Calculated properties

## BrCl$_4$Rb$_2$Sb (P1, no. 1)
r2SCAN+rVV10 results
V/N: 31.6 A^3/atom

## I$_7$Tl (Pba2, no. 32)
r2SCAN+rVV10 results
V/N: 41.3 A^3/atom

## strontium metaphosphate (C2, no. 5)
DFT-r2SCAN results
V/N: 14.3 A^3/atom
observed: SrP2O6 (P21/c): volume = 13.76 Å³/atom (diffraction)

## C$_2$Mo$_2$V (Pbcn, no. 60)
DFT-r2SCAN results
V/N: 11.1 A^3/atom

## I$_8$InTl$_{11}$ (P4, no. 75)
DFT-PBE results
V/N: 43.7 A^3/atom

## InLiSe$_4$Zn$_2$ (I-42m, no. 121)
DFT-r2SCAN results
V/N: 24.3 A^3/atom

## KNaO$_6$U$_2$ (Pmc2$_1$, no. 26)
r2SCAN+U results
V/N: 15.2 A^3/atom

## Pd$_5$SbTl (P4/mmm, no. 123)
DFT-r2SCAN results
V/N: 17.6 A^3/atom

## BCoMn (Cmcm, no. 63)
DFT-r2SCAN results
V/N: 9.5 A^3/atom

## B$_2$F$_2$O$_3$Pb (C2/m, no. 12)
r2SCAN+rVV10 results
V/N: 10.8 A^3/atom

## KBePO4 (P31c)
DFT-r2SCAN results
V/N: 12.3 A^3/atom
observed: KBePO4 (Pna21): volume = 12.51 Å³/atom (diffraction)

## As$_4$K$_4$O$_9$ (Pm, no. 6)
DFT-r2SCAN results
V/N: 18.2 A^3/atom

## HfIr$_2$Sn$_2$Ti (P-6, no. 174)
DFT-r2SCAN results
V/N: 18.3 A^3/atom

## SrLa2FeCrO7 (P42nm)
r2SCAN+U results
V/N: 13.0 A^3/atom

## LiBaAlF6 (F-43m)
r2SCAN0 results
V/N: 13.0 A^3/atom
observed: LiBaAlF6 (P21/c): volume = 12.84 Å³/atom (296 K, diffraction)

## SrAlSbTe4 (Pnma)
DFT-r2SCAN results
V/N: 39.2 A^3/atom

## Bi$_2$Na$_2$O$_5$Sr (P1, no. 1)
r2SCAN+rVV10 results
V/N: 16.3 A^3/atom

## CoCuScZr (F-43m, no. 216)
DFT-PBE results
V/N: 16.5 A^3/atom

## Zr2I3Br3 (P-62m)
r2SCAN+D4 results
V/N: 36.7 A^3/atom

## Zn2Fe(CN)6 (P-31m)
DFT-r2SCAN results
V/N: 12.7 A^3/atom

## trirutile lithium hexafluorotitanate
DFT-PBE results
V/N: 11.2 A^3/atom
observed: volume = 10.64 Å³/atom (diffraction)

## Ba$_2$NSnSr (Imma, no. 74)
r2SCAN+rVV10 results
V/N: 31.6 A^3/atom

## Cs2NiO2(O2) (C2/c)
r2SCAN+U results
V/N: 22.5 A^3/atom

## FeF3 (Fd-3m)
r2SCAN+U+rVV10 results
V/N: 17.2 A^3/atom
observed: volume = 17.20 Å³/atom (diffraction)

## OsSiZr (Pnma, no. 62)
DFT-PBE results
V/N: 16.3 A^3/atom

## Na6TaNbSe8 (F-43m)
DFT-HSE06 results
V/N: 45.8 A^3/atom

## BeFNNa$_2$ (P6$_3$/mmc, no. 194)
DFT-r2SCAN results
V/N: 10.5 A^3/atom

## Ca$_2$MnO$_6$Ti (P2$_1$/c, no. 14)
DFT-PBE results
V/N: 10.9 A^3/atom

## F$_2$OPb$_2$ (P4$_2$/nmc, no. 137)
DFT-r2SCAN results
V/N: 19.2 A^3/atom
observed: volume = 19.02 Å³/atom (diffraction)

## Fe2(OH)3Cl (P-1)
DFT-r2SCAN results
V/N: 11.2 A^3/atom
observed: Fe2(OH)3Cl (Pnma): volume = 11.50 Å³/atom (293 K, diffraction)

## (S4)(PF6)2 (P-1)
DFT-r2SCAN results
V/N: 16.5 A^3/atom

## Fe$_3$O$_6$V (R32, no. 155)
r2SCAN+U results
V/N: 10.2 A^3/atom